PET-MAD-S 1.6+D3(BJ) (machine-learned potential) run on HfZrGeSiO8 [I-4, No. 82], under biaxial strain of +1.6% in the (001) plane finished: average volume per atom = 10 Å³ per atom
DFT-LDA run on TaMoS4 [Cm], +0.75% biaxial strain in the (100) plane finished: average volume per atom = 17 Å³ per atom
rev-vdW-DF2 run on InB5N6 [P-62m] finished: average volume per atom = 10 Å³ per atom
PET-OMat-S (machine-learned potential) run on SnSi3C2Ge2 [Pm, No. 6] finished: average volume per atom = 16 Å³ per atom
MACE-MPA-0 (machine-learned potential) run on YAlO3 [R32, No. 155] finished: average volume per atom = 12 Å³ per atom; vs lab value: YAlO3 (P63/mmc): volume 12.34 Å³/atom (diffraction)
PBE+D3(BJ) run on VSnS4 [P2/m, No. 10], under biaxial strain of -3% in the (100) plane finished: average volume per atom = 19 Å³ per atom
r²SCAN run on TaW3N4 [Amm2, No. 38], under biaxial strain of +1% in the (001) plane finished: average volume per atom = 10 Å³ per atom
MACE-MPA-0 (machine-learned potential) run on GeSb2Te4 [I-4m2, No. 119] finished: average volume per atom = 32 Å³ per atom
vdW-DF-C09 run on Mo3WS8 [Pmm2, No. 25] finished: average volume per atom = 17 Å³ per atom
GGA-PBE run on Tl3AsSe3 [R3m, No. 160] finished: average volume per atom = 32 Å³ per atom; vs lab value: volume 28.50 Å³/atom (diffraction)
r²SCAN run on TiZr3O8 [I4/mmm, No. 139], 6 GPa finished: average volume per atom = 10 Å³ per atom
GGA-PBEsol run on InGa3B2Sb6 [P3m1, No. 156] finished: average volume per atom = 26 Å³ per atom
PET-OMAD-S (machine-learned potential) run on HgSiBi2 [P3m1, No. 156] finished: average volume per atom = 34 Å³ per atom
GGA-PBEsol run on ScGaO3 [P6_3cm, No. 185] finished: average volume per atom = 11 Å³ per atom
SCAN run on SiGe7 [P3m1, No. 156] finished: average volume per atom = 22 Å³ per atom
GGA-PBEsol run on ferroelectric orthorhombic ZrO2, under biaxial strain of +2% in the (001) plane finished: average volume per atom = 12 Å³ per atom; vs lab value: unstrained ZrO2 (Pca21): volume 11.28 Å³/atom (diffraction)
CHGNet 0.3.0 (machine-learned potential) run on delafossite PdCoO2 [R-3m, No. 166], ε_[1-100] = -3%, uniaxial finished: average volume per atom = 11 Å³ per atom
GGA-PBEsol run on WO3 [Pm-3m], -1% biaxial strain in the (110) plane finished: average volume per atom = 14 Å³ per atom; vs lab value: unstrained WO3 (P21/c): volume 13.24 Å³/atom (diffraction)
GGA-PBEsol run on BiFeS3 [R3m], at 2 GPa finished: average volume per atom = 19 Å³ per atom
GGA-PBEsol run on NbSnC2 [P-4m2, No. 115] finished: average volume per atom = 15 Å³ per atom
PET-MAD-S 1.6 (machine-learned potential) run on Cs2NaInI6 [P4/mmm, No. 123], 1.5 GPa finished: average volume per atom = 41 Å³ per atom
GGA-PBE run on β-FeB [Pnma, No. 62], AFM stacking of FM (010) layers finished: average volume per atom = 8 Å³ per atom; vs lab value: FeB (Pnma): volume 8.23 Å³/atom (300 K, diffraction)
GGA-PBEsol run on AlB3N2As2 [P3m1, No. 156] finished: average volume per atom = 11 Å³ per atom
GGA-PBE run on IrPt [C2/m, No. 12], 8 GPa finished: average volume per atom = 15 Å³ per atom
SevenNet-0 (machine-learned potential) run on ZrSi3O8 [P-4m2, No. 115] finished: average volume per atom = 20 Å³ per atom
PBE+D3(BJ) run on WMo2S4Se2 [Cm], +1.5% uniaxial strain along [010] finished: average volume per atom = 18 Å³ per atom
r²SCAN run on Sc2InGaSe6 [P-3m1, No. 164] finished: average volume per atom = 26 Å³ per atom
GGA-PBEsol run on PbSrSn2O6 [P-6m2], at 1.5 GPa finished: average volume per atom = 15 Å³ per atom
revTPSS run on hcp V finished: average volume per atom = 13 Å³ per atom; vs lab value: V (Im-3m): volume 13.78 Å³/atom (diffraction)
optB88-vdW run on WMoS2Se2 [P-6m2, No. 187] finished: average volume per atom = 20 Å³ per atom
r2SCAN+rVV10 run on Sn3GeSe4 [Pm] finished: average volume per atom = 26 Å³ per atom
GGA-PBEsol run on B2 MgAu finished: average volume per atom = 17 Å³ per atom; vs lab value: volume 17.31 Å³/atom (diffraction)